Formula & Space group & Case & expt. & Method & Remark & Result \\
\hline
CaGd$_{2}$InS & P4/mmm, tetragonal & - & - & DFT (PBEsol) & not the ground state & mean density of states in a window of roughly ±0.2 eV centred on E$_{F}$ 1.064 states/eV per atom; electron spin polarization in an energy window around E$_{F}$ -59.81 %; G$_{H}$ 34.48 GPa; Hill-averaged Young's modulus 85.45 GPa; stiffness matrix element C11 152.1 GPa; stiffness matrix element C12 11.12 GPa \\
AgIn$_{2}$Sr & R3m, rhombohedral & - & - & HSE06 hybrid DFT & without LO-TO splitting & ω$_{max}$(Γ) 152 1/cm \\
In2Te5 & I4/m & - & In2Te5 (C2/c): thermal conductivity = 0.411 W/(m K) (along c, 300 K, less the electrons' part, PPMS two-probe thermal transport), thermal conductivity = 0.916 W/(m K) (in the basal plane, 300 K, less the electrons' part, PPMS two-probe thermal transport) & PET-OMAD-S+D3(BJ) (machine-learned potential) & - & lowest q = 0 optical phonon frequency ν$_{opt}$ (minus sign if imaginary) 38.34 1/cm; direction-averaged lattice contribution to the thermal conductivity at 300 K 1.739 W m-1 K-1; 300 K lattice thermal conductivity (LTC) transverse to the c axis 1.768 W m-1 K-1; phonon thermal conductivity along the c-axis at 300 K 1.683 W m-1 K-1; κ$_{l}$,avg (300 K, no isotope scattering) 1.755 W m-1 K-1 \\
GeSbTe3 & P21/m & - & - & r2SCAN+rVV10 & without LO-TO splitting & ω$_{max}$(Γ) 190 1/cm \\
Cd3Be3Se4Te2 & P3m1 & - & - & DFT (PBEsol) & - & ΔH$_{f}$ -0.5 eV atom⁻¹ \\
ScAl2F9 & P-3m1 & - & - & G0W0+BSE & doubtful: the result may have an error that comes from the set-up or the analysis & 589 nm refractive index with excitonic contributions included 1.368 \\
As2SSe2 & R-3m & - & - & rVV10 & - & volume 23 Å3/atom \\
IMgSbSe$_{2}$ & C2/m, monoclinic & +1.6% uniaxial strain along [100], other dimensions held & - & MACE-MPA-0 (machine-learned potential) & - & strain-induced change in total energy 0.756 meV atom⁻¹; uniaxial stress σ (positive in tension) 0.508 GPa \\